Ti5Mo3 (Pmm2) was studied in r2SCAN, where its atomic volume equals 16.4 Å3/atom.
Li12SiH16 (I-43m) (face: (1 0 0)) was studied in r2SCAN, where its ⟨γ⟩_Wulff equals 0.18 J/m², its surface area fraction of the dominant form on the equilibrium crystal shape equals 100 %, its flatness of the equilibrium crystal shape equals 1, its elongation of the Wulff shape equals 1 and its energy of formation for a particle 5 nanometres in size equals -0.289 eV/atom.
Within r2SCAN+rVV10, SiSe (P2_1/c) is found to have a magnetization M of 0.00 μB per atom.
Within r2SCAN+rVV10, 2H-SnS2 (P-3m1) is found to have a formation energy per atom of -0.52 eV/atom. When SnS2 (P-3m1) is measured, the formation enthalpy is -153.6 kJ/mol (298 K).
Within r2SCAN, Sc4Ta2C5 (P1) is found to have a D_calc of 6.84 g cm⁻³, an E_coh of 7.15 eV/atom and a DOS at the Fermi level of 0.36 per eV per atom.
Within r2SCAN, Co3Si (Pmmm) is found to have a formation energy per atom of -0.23 eV/atom.
A neutral Te vacancy in KBa4GaAs2Te3 (P21/c) (Te-rich) was studied in r2SCAN+rVV10, where its E_f equals 4.59 eV.
Within QSGW with the vertex, Be4ZrN4 (C2/c) is found to have a fundamental gap from vertex-corrected quasiparticle self-consistent GW of 4.40 eV and a vertex-corrected QSGW direct band gap of 4.40 eV.
Within RPBE, ScZr2N3(10-12) (P-3m1) is found to have an Ead of H using RPBE of -0.01 eV.
Within vdW-DF-cx, Ba3Cu4P2 (P-3m1) is found to have a magnetization M of 0.00 μB per atom.
GaAlO3 (R-3) was studied in HSE06 with spin-orbit coupling, where its calculated bandgap equals 6.04 eV. When GaAlO3 (alloy, R-3c) is measured, the band gap is 6.45 eV (film, XPS energy-loss onset).
Bi5Sc3O12 (I-43m) was studied in r2SCAN, where its formation energy per atom equals -2.15 eV/atom.